Simulation summary

BaZnOSe (space group No. 156) by HISS+SOC => theoretical band gap Eg 3.31 eV
Rb2NaInI4 (space group No. 10), +1.5% biaxial strain in the (100) plane, other dimensions held by TASK => theoretical band gap Eg 4.44 eV
chalcopyrite CdSnP2 (space group I-42d), +4.5% shear strain between [001] and [100] by DD-RSH-CAM => theoretical band gap Eg 0.97 eV [expt.: unstrained CdSnP2 (I-42d): band gap = 1.14 eV]
gray selenium by HSE06+D3(BJ) => theoretical band gap Eg 1.62 eV [expt.: band gap = 1.74 eV]
WMoSe3Te (space group P3m1) by r²SCAN+D3(BJ) => theoretical band gap Eg 0.89 eV
Ti2Cr (space group No. 63), +2.4% uniaxial strain along [010] by HISS => theoretical band gap Eg 0.00 eV
Pb3STe2 (space group No. 164) by LC-ωPBE => theoretical band gap Eg 4.26 eV
YNi3Ag2 (space group No. 191) by HSE06 => theoretical band gap Eg 0.00 eV
Zn3InAlS6 (space group No. 146) by HSE06 => theoretical band gap Eg 3.16 eV
LaC2 (lanthanum dicarbide) (space group No. 139), on the lattice of EuC2 by HSE06 => theoretical band gap Eg 0.00 eV [expt.: unstrained LaC2 (I4/mmm): band gap = 0 eV (a metal, no gap)]
HgSbP (space group Cm), -0.8% uniaxial strain along [010] by HSE12s => theoretical band gap Eg 0.00 eV
Sc2SSeH2 (space group No. 164) by HISS+SOC => theoretical band gap Eg 2.11 eV
TiNi2Pt2 (space group No. 12) by r2SCAN => theoretical band gap Eg 0.00 eV
NbPtCu4 (space group F-43m), +1.6% biaxial strain in the (110) plane by MS-PBEl => theoretical band gap Eg 0.00 eV
Ta2Ge (space group No. 139) by HSE06 => theoretical band gap Eg 0.00 eV [expt.: Ta2Ge (phase not stated): band gap = 0 eV (a metal, no gap)]
BaHCl2 (space group P2/m) by HSE06 => theoretical band gap Eg 6.85 eV
RbBaP (space group No. 216) by MGGAC => theoretical band gap Eg 1.60 eV
Ca4AsSeSCl (space group I-4m2), -0.5% uniaxial strain along [100] by HSE06 => theoretical band gap Eg 2.25 eV
Z phase (TaCrN) by optB88-vdW => theoretical band gap Eg 0.00 eV
TiPtCu2 (space group No. 123) by SCAN => theoretical band gap Eg 0.00 eV
In3Te4 (space group No. 166), -0.75% uniaxial strain along [1-100] by HSE06+D3(BJ) => theoretical band gap Eg 0.00 eV
Na2TiTeO6 (space group No. 146) by QSGW => theoretical band gap Eg 6.37 eV
W2VMoC4 (space group R3m), on the lattice of Ti2VMoC4 by HSE06 => theoretical band gap Eg 0.00 eV
Sr2PdGe (space group No. 38), on the lattice of Ba2PdGe by r²SCAN+SOC => theoretical band gap Eg 0.00 eV